Calculated properties

[r²SCAN] Al2Pt2MgLi [P-3m1], (10-12) face: surface formation energy = 1.28 J m⁻²
[r²SCAN] zirconium germanate [I41/amd]: atomic volume = 11.8 Å3/atom [measured: ZrGeO4 (I41/a): volume 10.41 Å³/atom (diffraction)]
[r²SCAN] Os3Hf3GeAs2 [P-62m], (20-21) face: surface formation energy = 1.68 J m⁻²
[r²SCAN] delta-Ni3Nb: net magnetization = 0.00 μ_B/atom
[HSE06] Nb4Ta4Ag7NaO24 [I4mm]: atomic volume = 12.3 Å3/atom
[r²SCAN] PbEu3O [Pm-3m], (100) face (remark: on the Eu2O side of (100), N next to Eu, H to Eu and O): r2SCAN activation energy for dissociation of adsorbed NH3 = 0.72 eV, Ea(NH3(g) dissociative adsorption, r2SCAN) = 0.16 eV, r2SCAN transition-state energy for NH3 dissociation = 0.162 eV
[r2SCAN+rVV10] Pr3AsS5Cl2 [Cc]: mass density = 4.54 g/cm³, formation energy with respect to competing phases = -19 meV per atom
[G0W0@r2SCAN] cubic potassium hexafluorosilicate: theoretical G0W0+SOC direct band gap = 13.15 eV, smallest vertical gap minus band gap by single-shot GW including spin-orbit effects = 0.00 eV
[r²SCAN] YSc5N6 [C2/m]: atomic volume = 11.9 Å3/atom
[r²SCAN] CuCeAsH [P-3m1], (01-12) face: E_vac − EF = 3.39 eV
[r²SCAN] Ta7Ba8O24 [P-3m1], (0001) face: E_vac − EF = 1.51 eV
[r²SCAN] strontium azide [Fddd]: bulk modulus B0 = 42 GPa [measured: bulk modulus 26 GPa]
[r2SCAN+rVV10] Heusler AlNbRu2: net magnetization = 0.00 μ_B/atom
[r²SCAN] calcium pyroniobate [Fd-3m]: mass density = 4.42 g/cm³, formation energy with respect to competing phases = 39 meV per atom, cohesive energy per atom = 6.50 eV atom⁻¹ [measured: Ca2Nb2O7 (P21): density 4.39 g/cm³]
[r²SCAN] Cu2GdLiSb2 [P3m1]: ΔHf = -0.64 eV atom⁻¹
[r²SCAN] Bi2Ca2O5 [P-1]: static relative permittivity = 21.1
[r²SCAN] KGeSb [P63mc], (10-10) surface: surface formation energy = 0.48 J m⁻²
[HSE06] Rh3CrFe4Zn4O16 [C2/m]: largest site-resolved magnetic moment = 4.05 Bohr magnetons, saturation magnetic polarisation Js = 0.12 T, energy of the lowest non-ferromagnetic order relative to the ferromagnetic state = -13 meV per magnetic atom
[r²SCAN] GeSi7O16 [Immm]: atomic volume = 8.0 Å3/atom
[r2SCAN, against HSE06's band edges] Sn3Ti2O10 [Cmm2], In on the Ti site: acceptor level above the VBM = 0.54 eV, energy separation between the deepest defect level and the nearest band edge = 0.54 eV
[r2SCAN+rVV10] antimony selenoiodide [Pnma], (101) face: surface formation energy = 0.20 J m⁻²
[r2SCAN+rVV10] CoFe8 [I4/mmm]: largest site-resolved magnetic moment = 2.85 Bohr magnetons, saturation magnetic polarisation Js = 2.58 T, magnitude of the spin polarisation of the Fermi-level density of states = 65 %, energy of the lowest non-ferromagnetic order relative to the ferromagnetic state = 216 meV per magnetic atom
[r²SCAN] cadmium indium selenide [I-42m]: bulk modulus B0 = 32 GPa
[HSE06] Al4PbCaO8 [Imm2]: theoretical Eg^dir = 5.31 eV
[r²SCAN] ScTiSn [I4/mmm]: atomic volume = 21.8 Å3/atom
[G0W0@r2SCAN] MgHfO3 [R3c]: theoretical smallest vertical QP gap minus fundamental QP gap (G₀W₀ without e–h interaction) = 0.02 eV
[r²SCAN] ReSr2N3 [C2/c]: atomic volume = 16.0 Å3/atom
[r2SCAN, from the Fermi surface] Al4NiHo [Cmcm]: mean plasma energy ħω_p = 4.44 eV
[r²SCAN] c-Zr3N4 [I-43d]: mass density = 7.04 g/cm³, formation energy with respect to competing phases = 61 meV per atom, cohesive energy per atom = 6.92 eV atom⁻¹ [measured: density 7.15 g/cm³ (cubic (c-Zr3N4))]
[r²SCAN] PtRu5 [Cmmm]: modulus of rigidity = 200 GPa, Young's modulus of elasticity = 498 GPa
[r²SCAN] Ta3O6N [Cm]: mass density = 7.89 g/cm³, formation energy with respect to competing phases = 9 meV per atom, cohesive energy per atom = 7.38 eV atom⁻¹
[HSE06] Mo3Li2S4 [P1]: theoretical Eg^dir = 2.29 eV, theoretical energy gap including spin-orbit interaction = 2.16 eV